Q: What does SevenNet-0 (machine-learned potential) give for PbZnTe2 (C2/m) (remark: without LO-TO splitting)?
A: The highest zone-center phonon is 241 cm⁻¹.

Q: What does MACE-MPA-0 (machine-learned potential) give for Zn3PrBi2 (P-3m1)?
A: The bulk modulus is 50 GPa.

Q: What does EV93 give for CaRhO6Br (P312)?
A: The hole mass (harmonic mean over directions) is 1.789 m_e.

Task: estimate the SevenNet-0 (machine-learned potential) result for Hf2Nb5 (I4/mmm).
Answer: elastic constant C11 168.6 GPa, elastic constant C12 123.7 GPa, elastic constant C13 114.8 GPa, elastic constant C33 123.9 GPa and elastic constant C44 -6.22 GPa

Q: What does DFT (r2SCAN) give for HfNbN (P4/nmm)?
A: The elastic constant C33 is 408.6 GPa, the elastic constant C44 is 117.2 GPa, the Poisson's ratio (Hill average) is 0.269, the longitudinal speed of sound in a polycrystal is 5.821 km/s, the transverse speed of sound in a polycrystal is 3.273 km/s and the elastic Debye temperature is 449.3 K.

Task: estimate the DFT (PBEsol) result for Ti4CoCu (P4/mmm).
Answer: density of states within about 0.2 eV of the Fermi level 0.652 states/eV per atom, spin polarisation near the Fermi level -0.69 % and largest spin moment on one atom 0.350 μB

Q: What does rVV10 give for AlGa3S4I4 (Cm)?
A: The formation energy is -0.87 eV per atom.

Task: estimate the WC result for Ta4RhSn (I422).
Answer: calculated band gap 0.00 eV

Q: What does DFT (LDA) give for MgTl2SiTeSe3 (Cm)?
A: The calculated band gap is 0.46 eV.

Q: What does HSE06+D3(BJ) give for In2AlGaSe6 (R3m) (-1.5% uniaxial strain along [11-20])?
A: The calculated band gap is 1.40 eV.

Q: What does hybrid DFT (HSE06) give for 21H-SiC (biaxial ε_∥ = +2%, (0001) plane)?
A: The calculated band gap is 2.38 eV.
When unstrained SiC (phase not stated) is measured, the band gap is 3.2 eV.

Q: What does DFT (PBEsol) give for BaSnO3 (R-3m)?
A: The formation energy is -2.19 eV per atom.

Q: What does DFT (r2SCAN) give for LuCo3CuC (P6/mmm)?
A: The lattice constant a is 4.945 Å, the lattice constant c is 6.615 Å, the density is 10.13 g/cm³, the mean distance to the nearest neighbour is 2.166 Å, the shortest distance from Lu to its first shell of neighbours is 2.790 Å and the longest distance from Lu to its first shell of neighbours is 3.308 Å.

Task: estimate the rVV10 result for C4H6N2S2Ge (Pmmn).
Answer: calculated band gap 3.10 eV

Task: estimate the PBEsol+SOC result for Na3CrH6 (C2/m).
Answer: magnetic moment 0.30 μB per atom

Task: estimate the DFT (r2SCAN) result for β-B2O3.
Answer: volume 7.5 Å³ per atom
Measurements on B2O3 (P3121) find a volume of 9.05 Å³/atom (diffraction).

Q: What does rev-vdW-DF2 give for Hf3TaS5Te3 (P3m1)?
A: The formation energy is -1.22 eV per atom.

Q: What does MACE-MPA-0+D3(BJ) (machine-learned potential) give for In2SnS (I-42d)?
A: The elastic constant C44 is 15.25 GPa, the Poisson's ratio (Hill average) is 0.382, the longitudinal speed of sound in a polycrystal is 3.597 km/s, the transverse speed of sound in a polycrystal is 1.574 km/s and the elastic Debye temperature is 169.7 K.

Q: What does DFT (LDA) give for SnGeSe2 (R-3m)?
A: The formation energy is -0.37 eV per atom.

Q: What does DFT (PBEsol) give for Cu3Ti-type Cu3Sn ([100]–[010] shear strain: +1.2%)?
A: The density of states within about 0.2 eV of the Fermi level is 0.268 states/eV per atom, the energy relative to the unstrained cell is 0.425 meV/atom and the shear stress is 0.788 GPa.

Q: What does DFT (r2SCAN) give for MnPtNiGa (F-43m)?
A: The density of states within about 0.2 eV of the Fermi level is 0.599 states/eV per atom, the mean Fermi velocity is 5.068 10⁵ m/s, the spin polarisation near the Fermi level is -42.51 % and the largest spin moment on one atom is 3.857 μB.

Task: estimate the SCAN0 result for Kr (Im-3m).
Answer: calculated smallest direct gap 9.779 eV
When Kr (solid, Fm-3m) is measured, the band gap is 11.61 eV.

Q: What does AM05 give for ScFeGe (I4/mmm) (alternating spin-up and spin-down (001) planes)?
A: The density of states within about 0.4 eV of the Fermi level is 0.689 states/eV per atom and the largest spin moment on one atom is 0.184 μB.
In the lab, ScFeGe (hexagonal Fe2P-type, P-62m) shows an ordered moment of 0.53 μB (single crystal, for Fe, 4 K, single-crystal neutron diffraction).

Q: What does rVV10 give for rhombohedral As (external pressure of 0.5 GPa)?
A: The volume is 23.5 Å³ per atom.
As measured, As (R-3m) at ambient pressure has a volume of 21.33 Å³/atom (78 K, diffraction).